DFT results

CaAgSb (Pnma) by r2SCAN => volume 25.0 Å³ per atom [experimental value: volume = 24.75 Å³/atom (diffraction)]
GaLiO6Zn4 (C222) by r2SCAN => volume 11.4 Å³ per atom
cubic cadmium indium sulfide by r2SCAN => volume 23.2 Å³ per atom [experimental value: volume = 22.48 Å³/atom (diffraction)]
Li2O5Sr5 (R3m) by r2SCAN => volume 17.4 Å³ per atom
CuS5TaZr (P21/m) by r²SCAN+rVV10 => volume 20.7 Å³ per atom
CuH2Li2 (I4/mmm) by r2SCAN => volume 8.8 Å³ per atom
KSbS2 (P21/c) by r²SCAN+rVV10 => volume 29.8 Å³ per atom
K4BeSb2 (R-3m) by r²SCAN+rVV10 => volume 39.7 Å³ per atom